First-principles data

SnSi$_{2}$Ge$_{3}$ (Cm, no. 8) by GFN1-xTB (tight binding) -> G$_{H}$ 32.17 GPa, Hill-averaged Young's modulus 83.90 GPa, VRH Poisson's ratio 0.304, Vickers hardness predicted by an empirical model 4.858 GPa
WMoSe4 (Pmma), sheet, 2 layers by HSE06@PBE -> calculated E$_{g}$^dir 1.743 eV; vs lab value: bulk WMoSe4 (alloy, P63/mmc): smallest direct gap = 1.6 eV (80 K, reflectance)
ordered In$_{0.8}$Al$_{0.2}$P (R3m, no. 160), (11-20)-oriented surface, t$_{film}$ = 8.2 Å by PET-MAD-S 1.6 (machine-learned potential) -> γ$_{surf}$ 0.73 J m⁻²
WMn (Cmm2, no. 35) by DFT (PBEsol) -> cell volume per atom 13.4 Å³/atom
Cd$_{2}$V$_{2}$O$_{7}$ (cadmium pyrovanadate) (C2/m, no. 12), (110)-oriented surface, t$_{film}$ = 16.3 Å by DFT (PBEsol) -> calculated E$_{g}$^dir 2.638 eV
Fe$_{2}$PtPd (Pmmm, no. 47) by PET-OMat-S (machine-learned potential) -> formation energy -0.16 eV atom⁻¹
ordered Cd$_{0.4}$Zn$_{0.6}$S$_{0.6}$Se$_{0.4}$ (R3m, no. 160), (11-20)-oriented surface, t$_{film}$ = 7.9 Å by DFT-LDA -> valence band maximum below the vacuum level 6.15 eV
Al$_{6}$As$_{5}$P (Cm, no. 8) by PET-OMat-S (machine-learned potential) -> S-wave velocity of the polycrystalline material 3.465 km/s, Debye temperature Θ$_{D}$ from the average sound velocity 402.6 K
GaAlAs2 (Pmn21), (110) surface, 7.2 Å film by DFT-LDA (remark: doubtful: it includes the strain energy of another functional's geometry) -> γ$_{surf}$ 1.21 J m⁻²
ordered Ga$_{0.8}$Al$_{0.2}$As (Imm2, no. 44), (100)-oriented surface, t$_{film}$ = 4.0 Å by DFT (PBEsol) -> valence band maximum below the vacuum level 5.33 eV
ordered Sn$_{0.5}$Ge$_{0.5}$Sb$_{2}$Te$_{4}$ (C2/m, no. 12), 2D sheet, 1 monolayer by DFT (PBE) -> electron affinity (EA) 3.91 eV
A15 triniobium germanide, W-for-Nb substitution (WNb), 1 out of 24 by r2SCAN meta-GGA -> lattice parameter a 5.137 angstrom, avg. dopant–NN distance (14 neighbors) 2.961 angstrom, relative change in volume per atom -0.558 %
InGaB6N4P4 (Cm) by DFT (PBEsol) (remark: doubtful: the cell and its end members may not have kept one structure) -> GaB$_{3}$N$_{2}$P$_{2}$–InB$_{3}$N$_{2}$P$_{2}$ mixing energy (Cm endmembers as reference) 13.45 meV per atom
ordered Ge$_{1.5}$Si$_{1.5}$N$_{4}$ (R-3m, no. 166) by DFT (PBEsol) -> formation energy -0.69 eV atom⁻¹
InGaO$_{3}$ (R3c, no. 161) by DFT (PBEsol) -> lattice parameter a 5.267 angstrom, c-axis lattice parameter 13.81 angstrom, volumetric mass density 6.982 g/cm^3, average nearest-neighbor distance 1.980 angstrom, average distance d$_{avg}$ from Ga to the 6 nearest atoms 2.025 angstrom
ordered Na$_{0.5}$Li$_{0.5}$Ag$_{3}$I$_{4}$ (F-43m, no. 216) by DFT (PBEsol) -> directionally averaged hole effective mass (harmonic mean) 0.526 m₀, LiAg$_{3}$I$_{4}$–NaAg$_{3}$I$_{4}$ mixing energy (P-43m endmembers as reference) 3.427 meV per atom